Calculated properties

Task: estimate the HSE06 hybrid DFT result for SrCa3Ge4 (Cm) (-1% uniaxial strain along [100]).
Answer: cell volume per atom 26 Å3/atom

Q: What does r2SCAN meta-GGA give for rhombohedral Cs2B2ZrO6 (No. 166)?
A: The cell volume per atom is 16 Å3/atom.

Task: estimate the SevenNet-l3i5 (machine-learned potential) result for trigonal InAl3P3As (No. 156).
Answer: cell volume per atom 23 Å3/atom

Task: estimate the DFT-LDA result for tetragonal CuAl3As2Te2 (No. 115).
Answer: cell volume per atom 24 Å3/atom

Task: estimate the mBEEF result for orthorhombic AgSn4 (No. 68).
Answer: cell volume per atom 25 Å3/atom

Q: What does HISS give for monoclinic Ca2N2Se (No. 15) (remark: doubtful: it relaxed to a cell whose proportions differ from the given one's by over 8%)?
A: The cell volume per atom is 19 Å3/atom.

Experimentally, ZrNi2Si2 (I4/mmm) has a volume of 13.61 Å³/atom (diffraction).
Task: estimate the AM05 result for tetragonal ZrNi2Si2 (No. 139).
Answer: cell volume per atom 13 Å3/atom

Q: What does DFT (PBEsol) give for Si2SeO3 (C2)?
A: The cell volume per atom is 18 Å3/atom.

Q: What does HSE06 hybrid DFT give for rhombohedral AgScSe2 (No. 166)?
A: The cell volume per atom is 27 Å3/atom.

Q: What does HSE06 hybrid DFT give for tetragonal Cs2AuCdI (No. 129) (at p = 4 GPa)?
A: The cell volume per atom is 36 Å3/atom.

Q: What does HSE06 hybrid DFT give for rhombohedral ordered RbBr0.5I0.5 (No. 166)?
A: The cell volume per atom is 47 Å3/atom.

Q: What does vdW-DF2 give for rhombohedral SrGa2P2 (No. 166)?
A: The cell volume per atom is 25 Å3/atom.